Task: estimate the r2SCAN result for CdI2-type SnSe2.
Answer: volume 27.8 Å³/atom
Experimentally, SnSe2 (P-3m1) has a volume of 25.74 Å³/atom (diffraction).

Task: estimate the r2SCAN+D4 result for Ni2MnGa (Fm-3m).
Answer: formation energy -0.39 eV/atom
In experiments on it, the formation enthalpy is -119 kJ/mol (give or take 0.04, by high-temperature direct reaction calorimetry).

Task: estimate the BEEF-vdW result for P-phase NaNbO3 (Pbcm).
Answer: volume 12.4 Å³/atom
In the lab, NaNbO3 (Pbcm) shows a volume of 11.88 Å³/atom (diffraction).

Task: estimate the HSE06 result for defect chalcopyrite ZnGa2S4 (I-4).
Answer: lattice constant a 5.343 Å and lattice constant c 10.428 Å
As measured, ZnGa2S4 (I-4) has a = 5.274, c = 10.44 Å (defect chalcopyrite, 298 K, structure assignment uncertain).

Task: estimate the LDA result for AlTi4N3 (P6_3/mmc, No. 194) (remark: the same as without the splitting, since it is a metal in LDA).
Answer: highest phonon at Γ with LO-TO splitting 639 cm⁻¹

Task: estimate the revPBE+D3 result for CaV2O6 (C2/m, No. 12) (remark: it relaxed far from the starting structure).
Answer: static dielectric constant 19.5
Measurements on it find a static permittivity of 10.2 (ceramic, microwave frequency).

Task: estimate the revPBE result for CTGS (Ca3Ga3TaSi2O14).
Answer: formation energy -2.50 eV/atom

Task: estimate the rVV10 result for Cu2CoSnS4 (I-42m, No. 121).
Answer: lattice constant a 5.448 Å and lattice constant c 10.777 Å
Experimentally, Cu2CoSnS4 (I-42m) has a = 5.402, c = 10.805 Å (stannite, 300 K).